Calculated properties

Task: estimate the r2SCAN+U result for Ca2La8Cr5Ti5O30 (P-1).
Answer: atomic volume 12 Å³/atom

Q: What does DFT (r2SCAN) give for Sc3MgIr2 (P-3m1)?
A: The atomic volume is 18 Å³/atom.

Task: estimate the DFT (r2SCAN) result for CrRh3 (P-6m2).
Answer: atomic volume 14 Å³/atom

Q: What does DFT (r2SCAN) give for CaGa9ZrO15(BO3) (P6_3/m)?
A: The atomic volume is 10 Å³/atom.

Q: What does r2SCAN+rVV10 give for Li2ZnSiSe4 (I-4)?
A: The atomic volume is 22 Å³/atom.

Task: estimate the r2SCAN+rVV10 result for stannite Cu2ZnSiSe4.
Answer: atomic volume 21 Å³/atom

Task: estimate the DFT (r2SCAN) result for fluorite-type PtGa2 (Fm-3m).
Answer: atomic volume 17 Å³/atom
Experimentally, it has a volume of 17.21 Å³/atom (diffraction).

Q: What does r2SCAN+rVV10 give for Li3LaAs2 (P-3m1)?
A: The atomic volume is 19 Å³/atom.

Q: What does DFT (r2SCAN) give for Fe4Ni3 (P-1)?
A: The atomic volume is 11 Å³/atom.

Task: estimate the r2SCAN+rVV10 result for MgNiIn4 (Cmcm).
Answer: atomic volume 21 Å³/atom

Q: What does DFT (r2SCAN) give for Th2SiS (R-3m)?
A: The atomic volume is 26 Å³/atom.

Task: estimate the DFT (r2SCAN) result for rock-salt SnSb.
Answer: atomic volume 29 Å³/atom
Experiment gives SnSb (Fm-3m) a volume of 28.79 Å³/atom (diffraction).

Task: estimate the DFT (r2SCAN) result for 1T-LiTiS2 (P-3m1).
Answer: atomic volume 16 Å³/atom
As measured, LiTiS2 (P-3m1) has a volume of 16.03 Å³/atom (diffraction).

Q: What does hybrid DFT (HSE06) give for CdAlSbS (I2_12_12_1)?
A: The atomic volume is 27 Å³/atom.

Task: estimate the DFT (r2SCAN) result for ordered Cd0.75Zn0.25O (Pmn2_1).
Answer: atomic volume 15 Å³/atom

Q: What does r2SCAN+rVV10 give for rhombohedral YOF (R-3m)?
A: The atomic volume is 13 Å³/atom.
In the lab, it shows a volume of 13.10 Å³/atom (diffraction).

Task: estimate the DFT (r2SCAN) result for Sc2PdIn8 (P4/mmm).
Answer: atomic volume 22 Å³/atom

Task: estimate the DFT (PBEsol) result for Ir3Ge7 (Im-3m).
Answer: atomic volume 16 Å³/atom

Task: estimate the r2SCAN+rVV10 result for CaFe2O4-type BaLa2O4.
Answer: atomic volume 18 Å³/atom

Task: estimate the r2SCAN+rVV10 result for Sr2CeO4 (Pbam).
Answer: atomic volume 16 Å³/atom

Q: What does DFT (r2SCAN) give for Zr6N (P-31m)?
A: The atomic volume is 21 Å³/atom.

Q: What does DFT (r2SCAN) give for Ti6Sn2As (P-62m)?
A: The atomic volume is 18 Å³/atom.

Task: estimate the r2SCAN+rVV10 result for Cu2HgGeTe3S (Cm).
Answer: atomic volume 26 Å³/atom

Task: estimate the DFT (r2SCAN) result for TiTa6Nb2 (P-3m1).
Answer: atomic volume 18 Å³/atom